Q: What does r2SCAN+D3(BJ) give for Ag₂CuSn (No. 11)?
A: The density of states within about 0.2 eV of the Fermi level is 0.234 states/eV per atom.

Task: estimate the PBE+D3(BJ) result for MoReTe₄ (No. 187).
Answer: lattice constant a 3.524 Å, lattice constant c 13.38 Å, density 9.145 g/cm³ and mean distance to the nearest neighbour 2.700 Å

As measured, unstrained TiO2 (anatase, I41/amd) has an electron mass of 1 m_e (smallest effective mass, slightly oxygen-deficient).
Task: estimate the GFN1-xTB (tight binding) result for rutile titanium dioxide ((110) plane strained biaxially by +2.4%).
Answer: mean electron mass 1.25 m_e

Task: estimate the DFT (r2SCAN) result for Sr3Mn2O8 (R-3m).
Answer: volume 13.8 Å³/atom

Q: What does DFT-PBE give for La₂YLuO₆ (No. 156) (pressure: 6 GPa) (remark: doubtful)?
A: The shortest distance from Lu to its first shell of neighbours is 2.173 Å.

Experiment gives KNbO3 (orthorhombic perovskite, Amm2) a formation enthalpy of -1336 kJ/mol (powder, 298 K, oxide melt solution calorimetry with thermochemical cycle).
Task: estimate the DFT-PBE result for tetragonal potassium niobate.
Answer: energy of formation -2.51 eV/atom

Q: What does HSE06@PBE give for MgIn₂HfO₆ (No. 164) (+0.75% uniaxial strain parallel to [11-20])?
A: The theoretical band gap is 2.98 eV.

Q: What does SevenNet-l3i5 (machine-learned potential) give for LiBiTi₂O₆ (No. 123)?
A: The energy of formation is -2.35 eV/atom.

Experiment gives Zn (P63/mmc) a volume of 15.21 Å³/atom (diffraction).
Q: What does DFT (LDA) give for hcp zinc (No. 194)?
A: The volume is 13.6 Å³/atom.

Task: estimate the PET-OMat-S+D3(BJ) (machine-learned potential) result for Bi₂TiWO₈ (No. 5).
Answer: volume 12.9 Å³/atom

Task: estimate the rev-vdW-DF2 result for hexagonal boron nitride ((0001) plane strained biaxially by +2%) (remark: doubtful).
Answer: hole mass (harmonic mean over directions) 1.198 m_e

Task: estimate the GFN1-xTB (tight binding) result for ordered Sn₀.₂₅Ge₀.₇₅ (No. 160) (strained +1.5% in shear between [0001] and [1-100]).
Answer: energy relative to the unstrained cell 0.477 meV/atom and shear stress 0.375 GPa

Task: estimate the DFT-PBE result for InGaN2 (P-4m2).
Answer: lowest optical phonon at the zone centre (negative if imaginary) 143.4 cm⁻¹

Q: What does DFT-PBEsol give for In₃Ga₂Al₃P₈ (No. 8) ((001) plane strained biaxially by -1.5%) (remark: doubtful)?
A: The mean electron mass is 0.36 m_e.

When Si (Fd-3m) is measured, the volume is 20.02 Å³/atom (298 K, diffraction).
Q: What does PET-OMat-S (machine-learned potential) give for Si (Pm-3m)?
A: The volume is 16.1 Å³/atom.

Task: estimate the DFT-PBEsol result for Mg₂Hg₂S₃Se (No. 156).
Answer: energy of formation -0.77 eV/atom

Task: estimate the DFT-PBEsol result for CaV₄O₈ (No. 166).
Answer: largest spin moment on one atom 0.962 μB

Q: What does GFN1-xTB (tight binding) give for Ga3AlAs3Sb (Amm2)?
A: The lowest optical phonon at the zone centre (negative if imaginary) is 22.03 cm⁻¹.

Task: estimate the DFT (r2SCAN) result for AlInGa₆Sb₆As₂ (No. 44) (-0.8% uniaxial strain parallel to [010]).
Answer: longest distance from Sb to its first shell of neighbours 2.730 Å and mean transverse strain 0.211 %

Q: What does hybrid DFT (HSE06) give for SnSiC2 (P3m1) (P3m1 order with 38% unlike pairs)?
A: The theoretical band gap is 1.95 eV.

Q: What does DFT-PBEsol give for Cs₄Ge₃S₃ (No. 42) (remark: doubtful)?
A: The density of states within about 0.2 eV of the Fermi level is 0.269 states/eV per atom.

Experimentally, YIn3 (Pm-3m) has a volume of 24.33 Å³/atom (diffraction).
Q: What does vdW-DF-cx give for AuCu3-type YIn3 (Pm-3m)?
A: The volume is 24.1 Å³/atom.

Q: What does DFT-PBEsol give for γ′-tetracobalt nitride (using the Mn₄N cell parameters)?
A: The density of states within about 0.2 eV of the Fermi level is 1.350 states/eV per atom, the spin polarisation near the Fermi level is -79.28 %, the shear modulus (Hill average) is 106.1 GPa, the Young's modulus (Hill average) is 276.5 GPa, the elastic constant C11 is 431.2 GPa and the elastic constant C12 is 136.6 GPa.

Q: What does HSE06@PBE give for ordered CdTe₀.₇₅Se₀.₂₅ (No. 215)?
A: The theoretical band gap is 1.33 eV.

Experimentally, unstrained CaTiO3 (I4/mcm) has a volume of 11.76 Å³/atom (298 K, diffraction).
Task: estimate the DFT-PBE result for tetragonal CaTiO3 (I4/mcm) (-3% uniaxial strain along [110]).
Answer: volume 11.3 Å³/atom

Task: estimate the PW91 result for Cd₄SSeTe₂ (No. 6) (pressure: 0.5 GPa).
Answer: theoretical smallest direct gap 0.312 eV

Q: What does DFT (r2SCAN) give for wurtzite aluminum antimonide?
A: The lowest optical phonon at the zone centre (negative if imaginary) is 50.48 cm⁻¹.

Q: What does MACE-MPA-0+D3(BJ) (machine-learned potential) give for Si2CO6 (C2)?
A: The energy of formation is -2.31 eV/atom.

Q: What does DFT-PBEsol give for CaZrMn₂Co₂ (No. 44)?
A: The net moment is 0.82 μB/atom.

Q: What does DFT (r2SCAN) give for TaVNbCN₂ (No. 38) ((010) plane strained biaxially by -3%)?
A: The volume is 10.5 Å³/atom.

Task: estimate the PET-OMat-S (machine-learned potential) result for Ta3W2C5 (C2/m).
Answer: shear modulus (Hill average) 164.9 GPa and Young's modulus (Hill average) 422.8 GPa

Task: estimate the DFT (r2SCAN) result for MnFe₂Co (No. 156) (remark: doubtful: it includes the strain energy of another functional's geometry).
Answer: energy of formation 0.54 eV/atom